{"compound": "hexagonal BaSb2", "space_group": "P6/mmm, no. 191", "method": "PET-MAD-S 1.6 (machine-learned potential)", "remark": "without LO-TO splitting", "ω_max(Γ) [cm⁻¹]": 103}
{"compound": "Fe4STe3", "space_group": "Amm2", "method": "PW91", "remark": "doubtful: it includes the strain energy of another functional's geometry", "energy relative to the Pmm2 phase [meV atom⁻¹]": 4.04}
{"compound": "orthorhombic SnSi2O6", "space_group": "C222, no. 21", "method": "PBEsol", "D_calc [g/cm3]": 3.084, "mean nearest-neighbour distance [angstrom]": 1.652, "unit-cell parameter a [angstrom]": 5.213, "lattice constant b [angstrom]": 9.537, "lattice parameter c [angstrom]": 5.867, "average nearest-neighbor distance at the 4-coordinate Sn site [angstrom]": 1.927}
{"compound": "hexagonal BiF5", "space_group": "P6_3/mmc, no. 194", "method": "r2SCAN", "me* [mₑ]": 0.70}
{"compound": "c-BN", "system": "-1.2% [110] uniaxial strain", "method": "PBE", "remark": "without LO-TO splitting", "ω_max(Γ) [cm⁻¹]": 1056, "measured": "unstrained BN (zinc blende, F-43m): highest zone-centre phonon = 1055 cm⁻¹ (UV Raman)"}
{"compound": "PtSe2", "system": "nanosheet, ε_biax = -1% in plane", "method": "RPBE", "EA [eV]": 4.23}
{"compound": "PdAuAg6In4", "space_group": "Cm", "method": "PET-OMat-S (machine-learned potential)", "E_f [eV atom⁻¹]": -0.13}
{"compound": "monoclinic Cd4S2SeTe", "space_group": "Cm, no. 8", "system": "ε_biax = -2% in the (001) plane", "method": "Stillinger-Weber (force field)", "ΔE vs. the undeformed cell [meV atom⁻¹]": 7.292, "⟨σ∥⟩ (tension positive) [GPa]": -2.187}
{"compound": "rhombohedral LiScF4", "space_group": "R-3m, no. 166", "system": "shear strain of +1.5% between the [0001] and [1-100] directions", "method": "GW (G₀W₀@PBE)", "theoretical Eg (direct) [eV]": 10.33}
{"compound": "monoclinic Cs4LiAgV2O8", "space_group": "Cm, no. 8", "system": "+1.5% [100] uniaxial strain", "method": "MACE-MPA-0 (machine-learned potential)", "ΔE vs. the undeformed cell [meV atom⁻¹]": 0.194, "σ (uniaxial, tension positive) [GPa]": 0.199}
{"compound": "orthorhombic ZrPdSi2", "space_group": "Pmc2_1, no. 26", "method": "PET-OMat-S (machine-learned potential)", "Voigt–Reuss–Hill shear modulus [GPa]": 46.71, "E_Hill [GPa]": 125.2, "Poisson's ratio (Hill)": 0.340, "polycrystalline longitudinal sound velocity [km/s]": 5.490, "S-wave velocity of the polycrystalline material [km/s]": 2.703, "Debye temperature from elastic constants [K]": 355.1}
{"compound": "CsCl-type RuAl", "system": "-1.6% [001] uniaxial strain", "method": "r2SCAN+rVV10", "mean atomic volume [Å3/atom]": 13.1, "measured": "unstrained RuAl (Pm-3m): volume = 13.39 Å³/atom (diffraction)"}
{"compound": "Pt2GeSi", "space_group": "Pmc21", "system": "-1.6% uniaxial strain along [100]", "method": "PBEsol", "largest Pt–ligand distance in the first coordination shell [angstrom]": 2.960, "average strain perpendicular to the loading direction [%]": 0.606}
{"compound": "orthorhombic NbW3O8", "space_group": "Cmmm, no. 65", "system": "constrained to the NbV3O8 lattice", "method": "r2SCAN", "electronic density of states near the Fermi level (within about 0.4 eV) [states/eV per atom]": 0.345}
{"compound": "cubic LaSe", "space_group": "Fm-3m, no. 225", "system": "constrained to the LaTe lattice", "method": "MS2", "remark": "without LO-TO splitting", "ω_max(Γ) [cm⁻¹]": 126}
{"compound": "Hf2N2ClBr", "system": "nanosheet", "method": "PBE", "unit-cell parameter a [angstrom]": 3.620, "mean nearest-neighbour distance [angstrom]": 2.365, "distance between the outermost atomic planes [angstrom]": 6.408}